We ran DFT-PBEsol on RuRhCo2 (P3m1) (+1.5% biaxial strain in the (0001) plane) and found that its calculated band-gap energy is 0.0 eV.
We ran PBE+D3 on In7AlSb7As (Pm) and found that its V/N is 34 Å^3/atom.
We ran vdW-DF-cx on InGaPSb (Cm) and found that its ΔHf is -0.1 eV atom⁻¹.
We ran RPBE on C3Si (P-4m2) (+2% biaxial strain in the (001) plane) and found that its strain energy is 11.17 meV/atom and its average in-plane stress (tensile positive) is 10.68 GPa.
We ran GFN1-xTB (tight binding) on Co2Ni2GeSi3 (Pm) and found that its bulk modulus B0 is 121 GPa.
When NbSiC2 (P3m1) is calculated with DFT-PBE, the length of lattice vector a is 3.216 Å, the lattice constant c is 5.545 Å, the density ρ is 4.847 g/cm^3 and the nearest-neighbor distance averaged over all atoms is 1.965 Å.
When Ti2TaCo6Al3 (Pmm2) (+1% biaxial strain in the (001) plane) is calculated with optB86b-vdW, the calculated band-gap energy is 0.0 eV.
When In3GaAs2Bi2 (R3m) is calculated with DFT (LDA), the elastic tensor component C44 is 19.90 GPa.
When L12 La3In (Pm-3m) (+2% biaxial strain in the (110) plane) is calculated with MACE-MPA-0 (machine-learned potential), the V/N is 34 Å^3/atom. In the lab, unstrained La3In (Pm-3m) shows a volume of 32.88 Å³/atom (diffraction).
We ran DFT (r2SCAN) on SnGePb12 (R3m) and found that its D(E) averaged from about 0.4 eV below to about 0.4 eV above EF is 0.260 states/eV per atom.
When CsSnClIBr (P4/mmm) is calculated with DFT-PBE, the V/N is 42 Å^3/atom.
When LaYHf2O7 (Imma) (+1% biaxial strain in the (100) plane, other dimensions held) is calculated with DFT-PBEsol (remark: doubtful), the strain energy is 3.242 meV/atom.
When PtSTe (P3m1) (at 0.5 GPa) is calculated with r2SCAN+D3(BJ), the V/N is 21 Å^3/atom.
We ran DFT-PBEsol on Na2Li2OSe (R3m) and found that its electron effective mass m* is 0.31 m_0.
We ran PBE+D3(BJ) on In2SeS (R3m) and found that its lowest optical phonon frequency at Γ (imaginary shown as negative) is 41.52 1/cm.
We ran HSE06@PBE on 2H-SiGe and found that its calculated band-gap energy is 1.0 eV. In the lab, Si0.5Ge0.5 (alloy, amorphous) shows an optical gap of 1.45 eV (film, hydrogenated a-Si,Ge:H, about 50 at.% Ge, glow discharge, Tauc plot).